Measurements on Li3Ga2 (R-3m) find a volume of 15.30 Å³/atom (diffraction). According to vdW-DF-C09, Li3Ga2 (R-3m) has a volume of 15.0 Å³ per atom.